Computed values

HfSe (space group P-6m2), on the lattice of TiSe by BEEF-vdW => frequency of the lowest Γ-point optical mode (negative values denote imaginary frequencies) 256.7 1/cm
Ga₂HgSc₃ (space group No. 123) by DFT-PBEsol => frequency of the lowest Γ-point optical mode (negative values denote imaginary frequencies) 69.44 1/cm
BiNa₂KBr₆ (space group No. 146), +1.6% biaxial strain in (0001), no Poisson relaxation by DFT-HSE06 => frequency of the lowest Γ-point optical mode (negative values denote imaginary frequencies) 41.95 1/cm
Mg4ZnS2Se3 (space group Imm2), +0.75% biaxial strain in the (001) plane by DFT-PBEsol => frequency of the lowest Γ-point optical mode (negative values denote imaginary frequencies) 50.52 1/cm, direction-averaged optical dielectric constant 4.923, polarization-averaged long-wavelength refractive index 2.219
Mo₇Ti (space group No. 123), biaxially strained by -1% in the (001) plane by EAM (force field) => frequency of the lowest Γ-point optical mode (negative values denote imaginary frequencies) 154.9 1/cm
ZnMgSe₂ (space group No. 122) by DFT-PBEsol => frequency of the lowest Γ-point optical mode (negative values denote imaginary frequencies) 69.70 1/cm, direction-averaged optical dielectric constant 5.897, average lattice thermal conductivity at 300 K 10.98 W/mK, 300 K lattice thermal conductivity (LTC) transverse to the c axis 10.82 W/mK, κL along the c axis at 300 K 11.31 W/mK, average κL at 300 K (isotopically pure) 11.37 W/mK
YN (space group No. 194), sheared by +3% between the [11̄00] and [112̄0] axes by DFT-PBEsol => frequency of the lowest Γ-point optical mode (negative values denote imaginary frequencies) 123.1 1/cm
ZrHf₃Ge₄Sb₄ (space group No. 107), at a pressure of 1 GPa by DFT-r2SCAN => frequency of the lowest Γ-point optical mode (negative values denote imaginary frequencies) 89.09 1/cm
Mo₃Nb₂N₅ (space group No. 187) by DFT-PBEsol => frequency of the lowest Γ-point optical mode (negative values denote imaginary frequencies) 95.15 1/cm, ρph(300 K) in the ab plane 42.93 uOhm cm, c-axis resistivity due to electron-phonon scattering at 300 K 60.50 uOhm cm, EPC constant λ 0.918, mean free path of electrons at 300 K 2.907 nm
PtHfSe₃Te (space group No. 156), biaxially strained by -0.75% in the (0001) plane by rVV10 => frequency of the lowest Γ-point optical mode (negative values denote imaginary frequencies) 22.49 1/cm
CdSiP₂ chalcopyrite, biaxially strained by -1% in the (001) plane by DFT-PBEsol => frequency of the lowest Γ-point optical mode (negative values denote imaginary frequencies) 62.67 1/cm, average lattice thermal conductivity at 300 K 13.03 W/mK, 300 K lattice thermal conductivity (LTC) transverse to the c axis 13.40 W/mK, κL along the c axis at 300 K 12.28 W/mK, average κL at 300 K (isotopically pure) 13.43 W/mK; vs measured: unstrained CdSiP2 (I-42d): thermal conductivity 13.6 W/(m K) (295 K); unstrained CdSiP2 (chalcopyrite, I-42d): thermal conductivity 13.6 W/(m K) (single crystal)
MgIn3 (space group I4/mmm), on the lattice of TiIn3 by AM05 => frequency of the lowest Γ-point optical mode (negative values denote imaginary frequencies) 79.24 1/cm
HgAg₂SiSe₄ (space group No. 121), sheared by +2.25% between the [110] and [001] axes by DFT-PBEsol => frequency of the lowest Γ-point optical mode (negative values denote imaginary frequencies) 17.88 1/cm
La₂PTe (space group No. 166) by DFT-HSE06 => frequency of the lowest Γ-point optical mode (negative values denote imaginary frequencies) 101.1 1/cm
Al₄TiAg₃ (space group No. 123), lattice fixed to that of Ag₃CoAl₄ by MACE-MPA-0 (machine-learned potential) => frequency of the lowest Γ-point optical mode (negative values denote imaginary frequencies) 56.51 1/cm
Sn₂Au₃AgPd₆ (space group No. 8) by DFT-r2SCAN => frequency of the lowest Γ-point optical mode (negative values denote imaginary frequencies) 46.36 1/cm
PbZrSr₂O₆ (space group No. 6) by DFT-PBEsol => frequency of the lowest Γ-point optical mode (negative values denote imaginary frequencies) 51.40 1/cm
SnBr₂ (space group No. 12) by DFT (LDA) => frequency of the lowest Γ-point optical mode (negative values denote imaginary frequencies) 29.13 1/cm
Ga₂TeS (space group No. 186), at a pressure of 4 GPa by DFT (LDA) => frequency of the lowest Γ-point optical mode (negative values denote imaginary frequencies) 29.72 1/cm
CdKSbCl₆ (space group No. 149) by DFT-PBEsol => frequency of the lowest Γ-point optical mode (negative values denote imaginary frequencies) 29.78 1/cm, direction-averaged optical dielectric constant 3.283, polarization-averaged long-wavelength refractive index 1.812, ne − no -0.186
Mg₂BaSeS₂ (space group No. 71) by DFT-r2SCAN => frequency of the lowest Γ-point optical mode (negative values denote imaginary frequencies) 53.61 1/cm, direction-averaged optical dielectric constant 4.827, polarization-averaged long-wavelength refractive index 2.197
LaZn₄Ba (space group No. 216) by DFT-PBEsol => frequency of the lowest Γ-point optical mode (negative values denote imaginary frequencies) 82.06 1/cm, EPC constant λ 1.372, mean free path of electrons at 300 K 1.739 nm
TiCdTeO₆ (space group No. 149) by DFT-r2SCAN => frequency of the lowest Γ-point optical mode (negative values denote imaginary frequencies) 89.70 1/cm, direction-averaged optical dielectric constant 4.444, polarization-averaged long-wavelength refractive index 2.108, ne − no -0.295
NbWAl (space group Cmcm) by DFT-PBEsol => frequency of the lowest Γ-point optical mode (negative values denote imaginary frequencies) 63.80 1/cm, EPC constant λ 0.282, mean free path of electrons at 300 K 10.80 nm